Simulation summary

wurtzite cadmium telluride
functional: HSE06
calculated band gap: 1.30 eV
experimental value: CdTe (P63mc): band gap 1.47 eV (film, UV-Vis absorption)

rhenium (Re) [P6₃/mmc, hexagonal], +3% uniaxial deformation along [0001], cell otherwise fixed
functional: PBEsol
calculated band gap: 0.00 eV
experimental value: unstrained Re (phase not stated): band gap 0 eV (a metal, no gap)